{"formula": "rock-salt hafnium nitride", "sg": "Fm-3m", "xc": "revTPSS", "mean atomic volume [Å3/atom]": 11.5, "experiment": "volume 11.53 Å³/atom (diffraction)"}
{"formula": "FeIrNi2", "sg": "Pmm2", "case": "+0.5% uniaxial strain along [010]", "xc": "MACE-MPA-0 (machine-learned potential)", "mean atomic volume [Å3/atom]": 12.2}
{"formula": "W3Mo5N8", "sg": "P-6m2", "case": "-0.75% biaxial strain in the (0001) plane", "xc": "r²SCAN", "mean atomic volume [Å3/atom]": 10.0}
{"formula": "ordered CdS0.375Se0.625", "sg": "R3m", "xc": "r²SCAN", "mean atomic volume [Å3/atom]": 27.6}
{"formula": "anatase (titanium dioxide)", "case": "-1% biaxial strain in the (001) plane", "xc": "PBE", "mean atomic volume [Å3/atom]": 11.6, "experiment": "unstrained TiO2 (I41/amd): volume 11.36 Å³/atom (diffraction)"}
{"formula": "Co2PtPd", "sg": "Pmmm", "case": "-0.75% biaxial strain in the (001) plane", "xc": "EAM (force field)", "mean atomic volume [Å3/atom]": 12.9}
{"formula": "MgZn3GeO6", "sg": "R3m", "xc": "rigid-ion Morse (force field)", "mean atomic volume [Å3/atom]": 11.1}
{"formula": "KLiNb2O6", "sg": "R32", "case": "at 8 GPa", "xc": "PBEsol", "mean atomic volume [Å3/atom]": 11.3}
{"formula": "SnSiC2", "sg": "P-4m2", "xc": "MACE-MPA-0 (machine-learned potential)", "mean atomic volume [Å3/atom]": 13.3}
{"formula": "AgBiS2", "sg": "R-3m", "xc": "PW91", "mean atomic volume [Å3/atom]": 22.5, "experiment": "AgBiS2 (P-3m1): volume 22.79 Å³/atom (diffraction)"}
{"formula": "BePbSTe", "sg": "R3m", "xc": "LDA", "mean atomic volume [Å3/atom]": 21.9}
{"formula": "NbSiCSn", "sg": "P3m1", "xc": "PBE", "mean atomic volume [Å3/atom]": 17.1}